DFT results

With r2SCAN meta-GGA, we obtain for Ca2 O10 Rb5 Ta1 Y2 [C2/m] a computed band gap of 4.1 eV.
With HSE06 hybrid DFT, we obtain for Al3 As5 Sn1 Zn1 [C222] a computed band gap of 1.2 eV.
With r2SCAN meta-GGA, we obtain for Al4 N5 Y1 [P63mc] a bulk modulus of 184 GPa.
In the lab, GaAs (F-43m) shows a surface energy of 0.76 J/m² (single crystal, (110) face, double cantilever beam). Calculations on the (110) facet of gallium arsenide [P42/mnm] with r2SCAN meta-GGA yield a surface energy of 0.6 J/m2.
Experimentally, BaMg(CO3)2 (R-3m) has a volume of 12.21 Å³/atom (diffraction). Calculations on norsethite barium magnesium carbonate [R-3m] with r2SCAN meta-GGA yield a volume of 12 Å³/atom.
With r2SCAN meta-GGA, we obtain for Ba2 Hf1 O5 Zn1 [Imma] a shear modulus of 67 GPa and a Young's modulus of 171 GPa.
Calculations on the (010) facet of Er3 Ga1 Ge2 Ru2 [Cmc21] with RPBE yield an adsorption energy of whole N2 in RPBE of -0.57 eV.
Calculations on Al1 Fe3 Ti2 [P63/mmc] with r2SCAN meta-GGA yield a net magnetic moment of 0.6 μB/atom.
With r2SCAN+rVV10, we obtain for Ag1 Ba1 F1 Te1 [P4/nmm] a net magnetic moment of 0.0 μB/atom.
With r2SCAN+rVV10, we obtain for Hf9 Pb1 Pd1 Zn3 [P63/mmc] a density of 12.36 g/cm³, an energy above competing phases of 170 meV/atom, a cohesive energy of 5.31 eV/atom and a states at Fermi level of 0.93 per eV per atom.
With RPBE, we obtain for the (001) facet of Mn1 N2 Ti1 [P4/mmm] (slab: large) an adsorption energy of H by RPBE of -0.15 eV, an adsorption energy of OH by RPBE of 0.20 eV and an adsorption energy of H less that of OH by RPBE of -0.35 eV.
Experiment gives SiC (F-43m) a cohesive energy of 6.48 eV per atom (with the zero-point energy taken out). Experiment gives SiC (alpha, wurtzite, P63mc) a density of 3.21 g/cm³ (300 K). Calculations on silicon carbide [Pbam] with r2SCAN meta-GGA yield a density of 3.16 g/cm³ and a cohesive energy of 6.38 eV/atom.
Calculations on the (10-12) facet of O6 Pt2 Th1 [P-31m] with r2SCAN meta-GGA (remark: may be polar) yield a surface energy of 1.6 J/m2.
With r2SCAN meta-GGA, we obtain for LiRe2Al [F-43m] a volume of 14 Å³/atom.
Calculations on HfZr3C4 [Cmmm] with r2SCAN meta-GGA yield a net magnetic moment of 0.0 μB/atom.
Calculations on H6 Na2 O6 Pb1 [R-3] with r2SCAN+rVV10 yield a net magnetic moment of 0.0 μB/atom.
Calculations on N2 Si1 Sr1 [P21/c] with r2SCAN+rVV10 yield a shear modulus of 39 GPa and a Young's modulus of 104 GPa.
Calculations on Er6 Ir1 Rb7 S14 [R-3] with r2SCAN meta-GGA yield a shear modulus of 29 GPa and a Young's modulus of 74 GPa.
Calculations on the (100) surface of Ti3Ru5B2 [P4/mbm] with r2SCAN meta-GGA yield a work function of 4.1 eV.
With the study of adsorption in HSE06+D4 (starting from r2SCAN's structures), we obtain for the (001) facet of C3 Sc1 Ta2 [Immm] an adsorption energy of H by HSE06+D4 of -0.40 eV.
With r2SCAN meta-GGA, we obtain for Re3 Ru1 Ti5 [I4mm] a formation energy of -0.5 eV/atom.
With r2SCAN meta-GGA, we obtain for the (101) surface of LiAgZn4Al2O8 [P21/c] a surface energy of 0.9 J/m2.
Calculations on In1 Na2 Pd1 Pt1 [Cc] with r2SCAN+rVV10 yield a density of 7.11 g/cm³, an energy above competing phases of 110 meV/atom, a cohesive energy of 3.37 eV/atom and a states at Fermi level of 0.32 per eV per atom.
Calculations on BiRuO5 [P1] with r2SCAN+rVV10 yield a net magnetic moment of 0.0 μB/atom.
With r2SCAN meta-GGA, we obtain for TmLuCl6 [R-3] a formation energy of -2.6 eV/atom.
Experimentally, NaGaO2 (Pna21) has a density of 3.91 g/cm³ (β-NaFeO2 type). With r2SCAN+rVV10, we obtain for β-sodium gallate a density of 4.00 g/cm³, an energy above competing phases of 11 meV/atom and a cohesive energy of 4.55 eV/atom.
Calculations on BiSbSe2S [C2/m] with HSE06 hybrid DFT yield a computed least direct gap of 1.49 eV and a computed band gap with spin-orbit coupling of 0.89 eV.
Calculations on the (100) surface of Ni3InAs [Pbcm] with BEEF-vdW, on RPBE's structures yield an adsorption energy of H by BEEF-vdW of -0.35 eV, an adsorption energy of CO by BEEF-vdW of -1.23 eV and an adsorption energy of H less that of CO by BEEF-vdW of 0.88 eV.
With r2SCAN meta-GGA, we obtain for Bi2 Cs1 Nb3 O12 Rb2 [R-3m] a volume of 20 Å³/atom.
With r2SCAN+U, we obtain for Mg1 Ni1 O6 Si2 [P21/c] a shear modulus of 76 GPa and a Young's modulus of 189 GPa.
Calculations on the (11-3) facet of Ba2 Ga3 Se6 Te2 Tl1 [P2/m] with r2SCAN meta-GGA yield a surface energy of 0.3 J/m2.
With r2SCAN meta-GGA, we obtain for Bi3 La1 O6 [P1] a density of 7.78 g/cm³ and a cohesive energy of 4.66 eV/atom.